Simulation summary

With SevenNet-l3i5 (machine-learned potential), we obtain for LaCo2As2 (I4/mmm, No. 139) a V/N of 17.4 A^3/atom. Measurements on it find a volume of 17.21 Å³/atom (298 K, diffraction).
With GFN1-xTB (tight binding), we obtain for AlB3N2P2 (P3m1, No. 156) ((0001) biaxial strain, ε = +1.2%) a V/N of 11.0 A^3/atom.
With DFT (PBEsol), we obtain for Hf5Nb3C8 (P4/mmm, No. 123) (ordered P4/mmm structure with 50% unlike-atom pairs) a V/N of 11.8 A^3/atom.
With DFT-LDA, we obtain for In4Se3S (P3m1, No. 156) a V/N of 27.6 A^3/atom.
Calculations on marshite (CuI) with GFN1-xTB (tight binding) yield a V/N of 29.7 A^3/atom. When CuI (F-43m) is measured, the volume is 27.74 Å³/atom (diffraction).
Calculations on cubic BaTiO3 (Pm-3m, No. 221) (P = 4 GPa) with DFT (PBE) yield a V/N of 12.9 A^3/atom. Measurements on BaTiO3 (Pm-3m) at ambient pressure find a volume of 13.61 Å³/atom (diffraction).
With DFT (PBE), we obtain for Ti (Fm-3m, No. 225) a V/N of 17.3 A^3/atom. Experimentally, Ti (P63/mmc) has a volume of 17.66 Å³/atom (diffraction).
Calculations on MoCoAl10 (R-3, No. 148) ((0001) biaxial strain, ε = +0.8%) with PET-OMat-S (machine-learned potential) yield a V/N of 15.3 A^3/atom.